Crystal & Space group & System & Functional & Remark & Result & measured \\
\hline
tetragonal SrCd$_{2}$Si$_{2}$ & #139 & - & PBEsol & - & ρ$_{ph}$(300 K) in the ab plane 29.98 μΩ-cm; phonon-limited electrical resistivity ρ$_{c}$ at 300 K 36.12 μΩ-cm; λ 0.378; electronic mean free path at T = 300 K 8.579 nm & - \\
trigonal Lu$_{2}$ZrN$_{3}$ & #164 & same cell size and shape as Y$_{2}$ZrN$_{3}$ & PBEsol & - & ρ$_{ph}$(300 K) in the ab plane 20.02 μΩ-cm; phonon-limited electrical resistivity ρ$_{c}$ at 300 K 40.27 μΩ-cm; λ 0.423; electronic mean free path at T = 300 K 7.842 nm & - \\
tetragonal TiNi$_{3}$Zn$_{2}$ & #123 & - & r2SCAN & - & ρ$_{ph}$(300 K) in the ab plane 16.83 μΩ-cm; phonon-limited electrical resistivity ρ$_{c}$ at 300 K 13.17 μΩ-cm; λ 0.288; electronic mean free path at T = 300 K 8.968 nm & - \\
trigonal V$_{6}$CN$_{2}$ & #149 & same cell size and shape as Ta$_{6}$CN$_{2}$ & r2SCAN & doubtful & ρ$_{ph}$(300 K) in the ab plane 266.6 μΩ-cm; phonon-limited electrical resistivity ρ$_{c}$ at 300 K 128.0 μΩ-cm; λ 1.219; electronic mean free path at T = 300 K 0.903 nm & - \\
TiAgZnCd & P4mm & - & r2SCAN & - & ρ$_{ph}$(300 K) in the ab plane 17.11 μΩ-cm; phonon-limited electrical resistivity ρ$_{c}$ at 300 K 26.88 μΩ-cm; λ 0.353; electronic mean free path at T = 300 K 6.393 nm & - \\
Sr2Ir2GaSn & P4mm & - & r2SCAN & - & ρ$_{ph}$(300 K) in the ab plane 54.43 μΩ-cm; phonon-limited electrical resistivity ρ$_{c}$ at 300 K 56.29 μΩ-cm; λ 0.366; electronic mean free path at T = 300 K 4.788 nm & - \\
hexagonal Ru$_{2}$Cu & #194 & - & r2SCAN & - & ρ$_{ph}$(300 K) in the ab plane 20.09 μΩ-cm; phonon-limited electrical resistivity ρ$_{c}$ at 300 K 28.42 μΩ-cm; λ 0.845; electronic mean free path at T = 300 K 3.059 nm & - \\
tetragonal Zr$_{2}$VZn & #123 & same cell size and shape as Ti$_{2}$VZn & PBEsol & - & ρ$_{ph}$(300 K) in the ab plane 35.76 μΩ-cm; phonon-limited electrical resistivity ρ$_{c}$ at 300 K 57.60 μΩ-cm; λ 1.054; electronic mean free path at T = 300 K 2.002 nm & - \\
hexagonal BaNi$_{3}$Li$_{2}$ & #191 & - & r2SCAN & - & ρ$_{ph}$(300 K) in the ab plane 26.65 μΩ-cm; phonon-limited electrical resistivity ρ$_{c}$ at 300 K 45.40 μΩ-cm; λ 0.289; electronic mean free path at T = 300 K 7.500 nm & - \\
rhombohedral Au$_{2}$In$_{3}$Sb & #160 & - & r2SCAN & - & ρ$_{ph}$(300 K) in the ab plane 19.97 μΩ-cm; phonon-limited electrical resistivity ρ$_{c}$ at 300 K 19.25 μΩ-cm; λ 0.586; electronic mean free path at T = 300 K 7.697 nm & - \\
hexagonal LaCuP & #194 & same cell size and shape as LaRhP & PBEsol & - & ρ$_{ph}$(300 K) in the ab plane 45.32 μΩ-cm; phonon-limited electrical resistivity ρ$_{c}$ at 300 K 104.5 μΩ-cm; λ 0.498; electronic mean free path at T = 300 K 2.702 nm & - \\
tetragonal CaTaIr & #129 & same cell size and shape as CaHfIr & r2SCAN & - & ρ$_{ph}$(300 K) in the ab plane 12.35 μΩ-cm; phonon-limited electrical resistivity ρ$_{c}$ at 300 K 72.19 μΩ-cm; λ 0.220; electronic mean free path at T = 300 K 10.45 nm & - \\
hexagonal CaCu$_{2}$Al & #194 & - & r2SCAN & - & ρ$_{ph}$(300 K) in the ab plane 4.856 μΩ-cm; phonon-limited electrical resistivity ρ$_{c}$ at 300 K 22.98 μΩ-cm; λ 0.280; electronic mean free path at T = 300 K 16.36 nm & - \\
tetragonal Ni$_{2}$CuAl & #123 & - & r2SCAN & - & ρ$_{ph}$(300 K) in the ab plane 10.71 μΩ-cm; phonon-limited electrical resistivity ρ$_{c}$ at 300 K 6.292 μΩ-cm; λ 0.115; electronic mean free path at T = 300 K 21.57 nm & - \\
trigonal Hf$_{6}$N$_{2}$O & #162 & - & r2SCAN & - & ρ$_{ph}$(300 K) in the ab plane 59.39 μΩ-cm; phonon-limited electrical resistivity ρ$_{c}$ at 300 K 29.53 μΩ-cm; λ 0.393; electronic mean free path at T = 300 K 4.652 nm & - \\
CaNiZn4 & P-6m2 & on the lattice of CaNiCu4 & r2SCAN & - & ρ$_{ph}$(300 K) in the ab plane 15.89 μΩ-cm; phonon-limited electrical resistivity ρ$_{c}$ at 300 K 9.795 μΩ-cm; λ 0.409; electronic mean free path at T = 300 K 9.460 nm & - \\
trigonal Mg$_{2}$V$_{4}$CN & #164 & - & r2SCAN & - & ρ$_{ph}$(300 K) in the ab plane 46.55 μΩ-cm; phonon-limited electrical resistivity ρ$_{c}$ at 300 K 48.20 μΩ-cm; λ 0.316; electronic mean free path at T = 300 K 4.945 nm & - \\
tetragonal BaPd$_{2}$Au$_{4}$ & #139 & - & r2SCAN & - & ρ$_{ph}$(300 K) in the ab plane 16.95 μΩ-cm; phonon-limited electrical resistivity ρ$_{c}$ at 300 K 38.14 μΩ-cm; λ 0.199; electronic mean free path at T = 300 K 15.99 nm & - \\
hexagonal Hf$_{2}$SnN & #194 & same cell size and shape as Ti$_{2}$SnN & r2SCAN & - & ρ$_{ph}$(300 K) in the ab plane 9.008 μΩ-cm; phonon-limited electrical resistivity ρ$_{c}$ at 300 K 25.58 μΩ-cm; λ 0.403; electronic mean free path at T = 300 K 9.627 nm & - \\
trigonal ScHf$_{3}$C$_{2}$S$_{2}$ & #156 & - & r2SCAN & - & ρ$_{ph}$(300 K) in the ab plane 26.04 μΩ-cm; phonon-limited electrical resistivity ρ$_{c}$ at 300 K 96.48 μΩ-cm; λ 0.369; electronic mean free path at T = 300 K 6.360 nm & - \\
tetragonal CaRuCuSi$_{2}$ & #119 & - & r2SCAN & - & ρ$_{ph}$(300 K) in the ab plane 20.07 μΩ-cm; phonon-limited electrical resistivity ρ$_{c}$ at 300 K 30.13 μΩ-cm; λ 0.356; electronic mean free path at T = 300 K 6.234 nm & - \\
tetragonal Ti$_{3}$VC$_{2}$N$_{2}$ & #99 & - & PBEsol & doubtful & ρ$_{ph}$(300 K) in the ab plane 27.98 μΩ-cm; phonon-limited electrical resistivity ρ$_{c}$ at 300 K 105.6 μΩ-cm; λ 0.681 & - \\
tetragonal Mo$_{2}$RuNi & #139 & - & r2SCAN & - & ρ$_{ph}$(300 K) in the ab plane 8.759 μΩ-cm; phonon-limited electrical resistivity ρ$_{c}$ at 300 K 11.45 μΩ-cm; λ 0.425; electronic mean free path at T = 300 K 9.451 nm & - \\
hexagonal close-packed aluminium & - & - & r2SCAN & - & ρ$_{ph}$(300 K) in the ab plane 2.598 μΩ-cm; phonon-limited electrical resistivity ρ$_{c}$ at 300 K 2.194 μΩ-cm; λ 0.437; electronic mean free path at T = 300 K 21.50 nm & Al (Fm-3m): resistivity 2.8 μΩ cm (293 K), resistivity 2.655 μΩ cm (293 K, 99.96% pure), electron–phonon coupling constant 0.38 (by McMillan's formula, inverted McMillan formula from Tc and the Debye temperature) \\